Simulation summary

We ran DFT (r2SCAN) on magnesium metavanadate (No. 98) and found that its cell volume per atom is 35.8 A^3/atom. In the lab, MgV2O6 (C2/m) shows a volume of 11.28 Å³/atom (diffraction).

When TiPtGa (P63/mmc) is calculated with r2SCAN+rVV10, the cell volume per atom is 15.1 A^3/atom.

We ran DFT (r2SCAN) on potassium disulfate (No. 1) and found that its cell volume per atom is 16.2 A^3/atom. As measured, K2S2O7 (C2/c) has a volume of 14.95 Å³/atom (diffraction).

When sodium permanganate (No. 88) (no spin) is calculated with DFT (r2SCAN), the cell volume per atom is 12.9 A^3/atom.

We ran DFT (r2SCAN) on RbHg2 (Imma) and found that its cell volume per atom is 34.7 A^3/atom.

We ran optB86b-vdW on OH$_{2}$Br$_{2}$Cl (No. 1) and found that its cell volume per atom is 20.3 A^3/atom.

When K3NiS3 (C2/m) is calculated with DFT (r2SCAN), the cell volume per atom is 27.6 A^3/atom.

When VWO$_{4}$ (No. 12) is calculated with r2SCAN+rVV10, the cell volume per atom is 10.5 A^3/atom.

When LiEuSb (No. 62) is calculated with r2SCAN+rVV10, the cell volume per atom is 25.6 A^3/atom.

We ran DFT (PBE) on La$_{3}$V$_{4}$O$_{12}$ (No. 204) and found that its cell volume per atom is 12.0 A^3/atom.

When GdTaNb$_{3}$C$_{5}$ (No. 160) is calculated with DFT (r2SCAN), the cell volume per atom is 12.1 A^3/atom.

When cesium cyanide (No. 160) is calculated with r2SCAN+rVV10, the cell volume per atom is 24.3 A^3/atom.

When NaVF$_{3}$ (No. 148) is calculated with r2SCAN+U, the cell volume per atom is 12.9 A^3/atom.

We ran HSEsol on ZrIBr (No. 11) and found that its cell volume per atom is 30.5 A^3/atom.

We ran DFT (r2SCAN) on LiCrW$_{2}$O$_{8}$ (No. 3) and found that its cell volume per atom is 10.6 A^3/atom.

We ran DFT (PBEsol) on disodium disulfate (No. 5) and found that its cell volume per atom is 13.7 A^3/atom. Experimentally, Na2S2O7 (P-1) has a volume of 12.47 Å³/atom (diffraction).